{"formula": "ordered Ga0.25In0.75N", "sg": "Pmm2, No. 25", "xc": "MACE-MPA-0 (machine-learned potential)", "mean atomic volume [Å^3/atom]": 14.3}
{"formula": "NbPI", "sg": "P-6m2, No. 187", "xc": "PBE+D3(BJ)", "density of states within about 0.2 eV of the Fermi energy [states/eV per atom]": 0.606}
{"formula": "CsSr4", "sg": "R-3m, No. 166", "xc": "r2SCAN", "mean atomic volume [Å^3/atom]": 63.1}
{"formula": "Al2SiO5", "sg": "Pnnm, No. 58", "case": "biaxially strained by -2.25% in the (001) plane, cell otherwise fixed", "xc": "PBE", "effective mass of electrons [m0]": 0.45}
{"formula": "Ca3Cu2O4Cl2", "sg": "I4/mmm, No. 139", "case": "[001] axis strained uniaxially by -1.2%", "xc": "PBE", "density of states within about 0.4 eV of the Fermi energy [states/eV per atom]": 0.148, "strain energy [meV atom⁻¹]": 0.289, "stress along the uniaxial loading direction (positive for tension) [GPa]": -0.345}
{"formula": "InAlO3", "sg": "R3c, No. 161", "case": "+3% (0001) biaxial strain", "xc": "PBE", "effective mass of electrons [m0]": 0.24}
{"formula": "MgCr2S4", "sg": "Fd-3m, No. 227", "case": "at 5 gigapascals", "xc": "AM05", "magnetic moment per atom [μ_B/atom]": 0.86}
{"formula": "TaW3Te8", "sg": "Imm2, No. 44", "xc": "LDA", "remark": "doubtful", "density of states within about 0.4 eV of the Fermi energy [states/eV per atom]": 0.293}
{"formula": "MgZn2O3", "sg": "P3m1, No. 156", "xc": "HSE06@PBE", "theoretical band gap [eV]": 3.00, "experiment": "MgZn2O3 (alloy, P63mc): band gap = 3.99 eV (film, optical transmission)"}
{"formula": "MgSnP2", "sg": "R3m, No. 160", "xc": "r2SCAN+D3(BJ)", "remark": "doubtful: the gap is so narrow that the bands may be crossed or inverted", "theoretical band gap [eV]": 0.05}
{"formula": "SbB5N6", "sg": "Cm, No. 8", "case": "constrained to the AlB5N6 lattice", "xc": "rev-vdW-DF2", "average nearest-neighbor distance [Å]": 1.499, "average distance from the Sb site to its 3 nearest neighbors [Å]": 1.974}
{"formula": "MgLiF3", "sg": "Pm-3m, No. 221", "xc": "LDA", "remark": "doubtful: it includes the strain energy of another functional's geometry", "ΔH_f [eV per atom]": -3.28}
{"formula": "La2Ni8ZnGa", "sg": "P-6m2, No. 187", "xc": "LDA", "density of states within about 0.4 eV of the Fermi energy [states/eV per atom]": 0.684}
{"formula": "TaMoCuAl5", "sg": "P4/mmm", "case": "-1% biaxial strain in the (001) plane", "xc": "r2SCAN", "strain component in the direction normal to (001) [%]": 0.484}
{"formula": "ScNiP", "sg": "F-43m", "xc": "WC", "theoretical band gap [eV]": 0.59}
{"formula": "rock-salt ZrN", "sg": "Fm-3m, No. 225", "xc": "LDA", "mean atomic volume [Å^3/atom]": 11.6, "experiment": "volume = 11.99 Å³/atom (diffraction)"}
{"formula": "TiSiO4", "sg": "F222", "xc": "r2SCAN", "remark": "doubtful", "effective mass of electrons [m0]": 2.13}
{"formula": "alpha-B", "case": "applied [1-100]–[0001] shear of +2.4%", "xc": "PBE0@PBE", "theoretical band gap [eV]": 2.48, "experiment": "unstrained B (β-rhombohedral, R-3m): band gap = 1.5 eV (approximate)"}
{"formula": "TaCrN2", "sg": "P-3m1, No. 164", "xc": "r2SCAN", "magnetic moment per atom [μ_B/atom]": 0.74}
{"formula": "Cd2AsI", "sg": "R3m, No. 160", "xc": "PET-MAD-S 1.6 (machine-learned potential)", "mean atomic volume [Å^3/atom]": 33.6}
{"formula": "PbSn4Se5", "sg": "I4/mmm, No. 139", "case": "[100] axis strained uniaxially by +1.5%", "xc": "PET-OMAD-S (machine-learned potential)", "strain energy [meV atom⁻¹]": 0.679, "stress along the uniaxial loading direction (positive for tension) [GPa]": 0.540}
{"formula": "B1 InN", "xc": "PBE", "Voigt–Reuss–Hill shear modulus [GPa]": 95.55, "Young's modulus (Voigt–Reuss–Hill average) [GPa]": 239.2, "elastic stiffness constant C11 [GPa]": 252.4, "elastic stiffness constant C12 [GPa]": 114.6, "elastic stiffness constant C44 [GPa]": 118.9}
{"formula": "L10 NiFe", "case": "+1% (110) biaxial strain", "xc": "LDA", "density of states within about 0.2 eV of the Fermi energy [states/eV per atom]": 0.794, "average Fermi velocity [10⁵ m/s]": 3.665, "DOS spin polarization near E_F [%]": -6.39, "maximum site-projected spin moment [μ_B]": 2.297, "strain energy [meV atom⁻¹]": 1.698, "direction-averaged in-plane stress σ_ip (positive for tension) [GPa]": 2.518, "experiment": "unstrained Fe0.5Ni0.5 (alloy, Fm-3m): ordered moment = 2.54 μB (single crystal, for Fe, 300 K, disordered, neutron scattering)"}
{"formula": "LaBiSc2O6", "sg": "P4/mmm, No. 123", "xc": "SevenNet-0 (machine-learned potential)", "mean atomic volume [Å^3/atom]": 13.5}
{"formula": "TiAl", "sg": "P4/nmm", "case": "-1.5% uniaxial strain along [100]", "xc": "rSCAN", "density of states within about 0.2 eV of the Fermi energy [states/eV per atom]": 0.885, "average Fermi velocity [10⁵ m/s]": 2.693, "strain energy [meV atom⁻¹]": 1.847, "stress along the uniaxial loading direction (positive for tension) [GPa]": -2.670}
{"formula": "ordered Sn0.2Ge0.4Si0.4", "sg": "R3m, No. 160", "case": "at 2 gigapascals", "xc": "r2SCAN", "theoretical lowest direct bandgap [eV]": 0.253}
{"formula": "Si3As4", "sg": "Fd-3m, No. 227", "xc": "PBEsol", "ΔH_f [eV per atom]": 0.12}
{"formula": "ordered Sn0.25Si0.25Ge0.5", "sg": "P3m1, No. 156", "xc": "PET-OMat-S (machine-learned potential)", "mean atomic volume [Å^3/atom]": 25.9}
{"formula": "AuNiO2", "sg": "P6_3/mmc, No. 194", "case": "[1-100] axis strained uniaxially by +1.5%", "xc": "PBEsol", "a-axis lattice constant [Å]": 2.950, "lattice constant c [Å]": 12.02, "ρ_calc [g/cm³]": 10.66, "average nearest-neighbor distance [Å]": 1.964, "shortest bond length from Au to its first coordination sphere [Å]": 2.045, "longest Au–neighbour distance in the first coordination sphere [Å]": 2.045}
{"formula": "In5S5Cl", "sg": "P2_1/m, No. 11", "case": "+2.25% (001) biaxial strain", "xc": "PBE", "strain energy [meV atom⁻¹]": 3.979, "direction-averaged in-plane stress σ_ip (positive for tension) [GPa]": 1.140}
{"formula": "PrSbTe", "sg": "P4/nmm", "xc": "PBE", "ρ_calc [g/cm³]": 7.284, "average nearest-neighbor distance [Å]": 3.166, "a-axis lattice constant [Å]": 4.373, "lattice constant c [Å]": 9.307, "average distance from the Pr site to its 9 nearest neighbors [Å]": 3.294}
{"formula": "Pb2AlNbO6", "sg": "P4/mmm, No. 123", "case": "+2% (001) biaxial strain", "xc": "MACE-MPA-0 (machine-learned potential)", "strain energy [meV atom⁻¹]": 8.871, "direction-averaged in-plane stress σ_ip (positive for tension) [GPa]": 5.387}